Computed values

Calculations on Au3InAl [P21/m] with r²SCAN yield an electronic DOS in a window of about ±0.2 eV centered on the Fermi energy of 0.264 states/eV per atom. Calculations on a (311)-oriented Ir surface (film thickness 3.5 Å) with v2-sregTM yield an electronic DOS in a window of about ±0.2 eV centered on the Fermi energy of 1.581 states/eV per atom. Calculations on Ba2Pd6GaAs [R-3m] with vdW-DF3-opt2 (remark: doubtful: it includes the strain energy of another functional's geometry) yield a heat of formation of -0.63 eV/atom. With r²SCAN+rVV10, we obtain for NiMnLa2O6 [#14] a magnetic moment per atom of 0.50 μB per atom. Experiment gives NiMnLa2O6 (P21/c) a saturation moment per atom of 0.45 μB (cation-ordered double perovskite, powder, 5 K, magnetometry). Calculations on the (001) surface of Co2PtNi2 [C2/m] (4.0 Å film) with GGA-PBEsol yield a surface energy γ of 2.91 J/m2. With r²SCAN, we obtain for the (110) surface of RuPtNi2 [P4/mmm] (11.2 Å film) a work function φ of 5.12 eV. With HSE06, we obtain for a (10-10)-oriented Be3N2 surface [#194] (film thickness 7.4 Å) a calculated band-gap energy of 3.92 eV. Experiment gives Be3N2 (Ia-3) a band gap of 3.8 eV (film, ellipsometry). With LDA, we obtain for a sheet of SnSe [P21/m] (1 layer) (remark: doubtful: the cells may differ in a second way, such as a distortion that only some of them made, so their differences needn't come from the stated change) a cleavage energy Ecl of 0.41 J/m2.